Computed values

Si in Ia-3, no. 206, -1.2% uniaxial deformation along [111] by GGA-PBEsol → volume 17.9 Å³/atom [lab value: unstrained Si (Ia-3): volume = 18.26 Å³/atom (diffraction)]
CaMg₂NSb in P4/mmm, no. 123 by PET-OMAD-S (machine-learned potential) → lowest optical phonon at the zone centre (negative if imaginary) 52.65 cm⁻¹